Calculations on orthorhombic AgCuIn2 (Pmm2) (at 16 GPa) with LAK yield a density of states within about 0.2 eV of the Fermi level of 0.214 states/eV per atom and a mean Fermi velocity of 10.17 10⁵ m/s.
Calculations on orthorhombic titanium trialuminide (Imm2) with BLYP yield a density of states within about 0.2 eV of the Fermi level of 0.460 states/eV per atom and a mean Fermi velocity of 4.878 10⁵ m/s.
With r2SCAN meta-GGA, we obtain for hexagonal vanadium nitride (P63/mmc) ((0001) plane strained biaxially by -3%) a density of states within about 0.2 eV of the Fermi level of 0.338 states/eV per atom, a mean Fermi velocity of 3.229 10⁵ m/s, an energy relative to the unstrained cell of 34.75 meV/atom and a mean in-plane stress, positive in tension of -22.89 GPa.
With GGA-PBEsol, we obtain for orthorhombic Fe5Co2Pd2Ni (Amm2) (ε_[100] = +1%, uniaxial) a density of states within about 0.2 eV of the Fermi level of 0.855 states/eV per atom, a spin polarisation near the Fermi level of -64.79 %, a largest spin moment on one atom of 2.788 μB, an energy relative to the unstrained cell of 0.669 meV/atom and a uniaxial stress, positive in tension of 1.652 GPa.
With GGA-PBE, we obtain for orthorhombic Ag5CuIn2 (Pmm2) (+1.8% [100]/[001] shear strain) a density of states within about 0.2 eV of the Fermi level of 0.335 states/eV per atom, an energy relative to the unstrained cell of 0.517 meV/atom and a shear stress of 0.474 GPa.
Calculations on Ta (Fm-3m) with WC yield a density of states within about 0.2 eV of the Fermi level of 1.216 states/eV per atom and a mean Fermi velocity of 5.655 10⁵ m/s.
Calculations on RuCoAl2 (Fm-3m) with GGA-PBEsol (remark: doubtful) yield a density of states within about 0.2 eV of the Fermi level of 0.524 states/eV per atom.
Calculations on rhombohedral TaNbW5Mo (R3m) ((0001) plane strained biaxially by +0.8%) with GGA-PBEsol (remark: doubtful) yield a density of states within about 0.2 eV of the Fermi level of 0.387 states/eV per atom.
Calculations on tetragonal In3PSb2 (I4/mmm) (uniaxial strain ∥ [001]: +1.6%, transverse dimensions constant) with GGA-PBE yield a density of states within about 0.2 eV of the Fermi level of 0.612 states/eV per atom, an energy relative to the unstrained cell of 1.634 meV/atom and a uniaxial stress, positive in tension of 1.163 GPa.
Calculations on rock-salt ScBi (Fm-3m) with RPBE yield a density of states within about 0.2 eV of the Fermi level of 0.198 states/eV per atom and a mean Fermi velocity of 5.887 10⁵ m/s.
Calculations on rhombohedral TiMo (R-3m) (at 6 GPa) with GGA-PBE yield a density of states within about 0.2 eV of the Fermi level of 1.182 states/eV per atom and a mean Fermi velocity of 4.345 10⁵ m/s.
Calculations on cubic BaSrMo2O6 (Fm-3m) with DFT-LDA yield a density of states within about 0.2 eV of the Fermi level of 0.349 states/eV per atom.
With DFT-LDA, we obtain for mitrofanovite Pt3Te4 (R-3m) a density of states within about 0.2 eV of the Fermi level of 0.327 states/eV per atom.
Calculations on tetragonal NbW2 (I4/mmm) with GGA-PBE yield a density of states within about 0.2 eV of the Fermi level of 0.396 states/eV per atom, a mean Fermi velocity of 7.974 10⁵ m/s, a shear modulus (Hill average) of 114.3 GPa, a Young's modulus (Hill average) of 298.4 GPa, an elastic constant C11 of 438.4 GPa and an elastic constant C12 of 166.8 GPa.
Calculations on fluorite-type cobalt disilicide (Fm-3m) ((001) plane strained biaxially by -0.5%) with GGA-PBEsol yield a density of states within about 0.2 eV of the Fermi level of 0.339 states/eV per atom, a mean Fermi velocity of 7.554 10⁵ m/s, an energy relative to the unstrained cell of 0.503 meV/atom and a mean in-plane stress, positive in tension of -1.182 GPa.
With r2SCAN+D3(BJ), we obtain for tetragonal Ba2PbSnO6 (P4/mmm) (remark: doubtful: the average over energy may be far from the value at the Fermi level itself, and can even change the other way) a density of states within about 0.2 eV of the Fermi level of 0.185 states/eV per atom.
Calculations on orthorhombic Be3CuO4 (Amm2) with r2SCAN meta-GGA yield a density of states within about 0.2 eV of the Fermi level of 0.268 states/eV per atom, a spin polarisation near the Fermi level of -99.91 % and a largest spin moment on one atom of 0.604 μB.
Calculations on hexagonal titanium disulfide (P63mc) with PBE+D3(BJ) yield a density of states within about 0.2 eV of the Fermi level of 0.175 states/eV per atom.
With GGA-PBEsol, we obtain for HgSbSe2 (R-3m) a density of states within about 0.2 eV of the Fermi level of 0.481 states/eV per atom, a mean Fermi velocity of 7.285 10⁵ m/s, an elastic constant C11 of 75.20 GPa, an elastic constant C12 of 57.40 GPa, an elastic constant C13 of 52.81 GPa and an elastic constant C33 of 63.28 GPa.
When CoO (Fm-3m) is measured, the ordered moment is 3.8 μB (for Co, bulk). With GGA-PBEsol, we obtain for rock-salt CoO (Fm-3m) (remark: not the ground state) a density of states within about 0.2 eV of the Fermi level of 1.935 states/eV per atom, a mean Fermi velocity of 1.109 10⁵ m/s, a spin polarisation near the Fermi level of -80.86 % and a largest spin moment on one atom of 2.564 μB.
With DFT-LDA, we obtain for rhombohedral PdAuAl4 (R-3m) (at 7.5 GPa) a density of states within about 0.2 eV of the Fermi level of 0.334 states/eV per atom.
Calculations on tetragonal Hf3Mn (P4/mmm) with r2SCAN meta-GGA yield a density of states within about 0.2 eV of the Fermi level of 1.126 states/eV per atom and a mean Fermi velocity of 2.968 10⁵ m/s.
When Na (Im-3m) at ambient pressure is measured, the plasma energy is 5.7 eV (by fitting optical data). With WC, we obtain for body-centered cubic sodium (at 4 GPa) a density of states within about 0.2 eV of the Fermi level of 0.395 states/eV per atom, a mean Fermi velocity of 11.35 10⁵ m/s, a Drude plasma energy (mean over directions) of 6.803 eV and a resistivity times mean free path, ρλ (mean over directions) of 11.67 10⁻¹⁶ Ω m².
Calculations on tetragonal LuFe2B2 (I4/mmm) with LDA (VWN) yield a density of states within about 0.2 eV of the Fermi level of 0.713 states/eV per atom, a spin polarisation near the Fermi level of -27.79 % and a largest spin moment on one atom of 1.325 μB.